Computed values

[LDA] fluorite calcium fluoride, -1.5% uniaxial strain along [111]: mean atomic volume = 12.6 Å³ per atom [expt.: unstrained CaF2 (Fm-3m): volume 13.59 Å³/atom (diffraction)]
[PET-OMat-S (machine-learned potential)] Sr2Se3 [I41md]: mean atomic volume = 28.9 Å³ per atom